Simulation summary

ordered Mo<sub>0.25</sub>W<sub>0.75</sub>O<sub>3</sub> (space group Pm), +1.6% biaxial strain in the (001) plane | r²SCAN | volume per atom: 14.3 Å^3/atom
LaLuSi<sub>2</sub>O<sub>7</sub> (space group C2) | r²SCAN | volume per atom: 13.4 Å^3/atom
HgZn3S3Te (space group P3m1) | PET-MAD-S 1.6 (machine-learned potential) | volume per atom: 23.3 Å^3/atom
CdZn2In2O6 (space group R3m), +3% biaxial strain in the (11-20) plane | GGA-PBEsol | volume per atom: 13.8 Å^3/atom
beta-lithium antimonide, +3% biaxial strain in the (001) plane | r²SCAN | volume per atom: 18.0 Å^3/atom; vs experimental value: unstrained Li3Sb (Fm-3m): volume = 17.75 Å³/atom (diffraction)
Ta<sub>2</sub>HfW<sub>5</sub> (space group Pmm2) | r²SCAN | volume per atom: 17.2 Å^3/atom
Ta2MnVPt4 (space group Cmmm) | HSE | volume per atom: 15.3 Å^3/atom
iron tetranitride (space group P-1), -3% biaxial strain in the (001) plane | vdW-DF | volume per atom: 7.6 Å^3/atom
Ag3Zn (space group I4/mmm) | r2SCAN+SOC | volume per atom: 16.4 Å^3/atom
yttrium disilicide (space group P6/mmm), +0.8% uniaxial strain along [0001] | HSE | volume per atom: 18.9 Å^3/atom; vs experimental value: unstrained YSi2 (P6/mmm): volume = 17.53 Å³/atom (diffraction)
Rb2HgSiSe4 (space group I-42m) | r2SCAN+SOC | volume per atom: 29.7 Å^3/atom
ordered Rb<sub>0.5</sub>Li<sub>0.5</sub>F (space group Cmcm) | BEEF-vdW | volume per atom: 16.6 Å^3/atom; vs experimental value: Rb0.5Li0.5F (C2/c): volume = 15.92 Å³/atom (diffraction)
InSiS3 (space group P-31m) | HSE06+D3(BJ) | volume per atom: 20.8 Å^3/atom
NaLiZrF<sub>6</sub> (space group P312) | GGA-PBEsol | volume per atom: 12.5 Å^3/atom
ScAlN2 (space group P4/nmm) | LDA | volume per atom: 9.6 Å^3/atom
Ti3AlB4 (space group Pmmm) | r²SCAN | volume per atom: 10.3 Å^3/atom
MgYNi<sub>2</sub>Si<sub>2</sub> (space group P-3m1) | LDA | volume per atom: 14.9 Å^3/atom
NaClF<sub>2</sub> (space group P6<sub>3</sub>/mmc) | TM | volume per atom: 16.4 Å^3/atom
CaAg<sub>2</sub>Se<sub>2</sub> (space group P-3m1) | PET-MAD-S 1.6 (machine-learned potential) | volume per atom: 23.3 Å^3/atom
chalcostibite CuSbS2 (space group Pnma), -1% uniaxial strain along [001] | r2SCAN+rVV10 | volume per atom: 20.4 Å^3/atom; vs experimental value: unstrained CuSbS2 (Pnma): volume = 20.69 Å³/atom (diffraction)
Hf<sub>3</sub>S<sub>5</sub>Te (space group R3) | rev-vdW-DF2 | volume per atom: 24.1 Å^3/atom
AgHg<sub>2</sub>InSe<sub>2</sub>S<sub>2</sub> (space group Cm) | HISS | volume per atom: 26.6 Å^3/atom
hexagonal lithium peroxide, +1.6% biaxial strain in the (10-10) plane | GGA-PBEsol | volume per atom: 8.2 Å^3/atom; vs experimental value: unstrained LiO (P63/mmc): volume = 8.37 Å³/atom (diffraction)
Nb<sub>2</sub>Mo<sub>2</sub>CN<sub>3</sub> (space group P2/m) | SevenNet-0 (machine-learned potential) | volume per atom: 10.8 Å^3/atom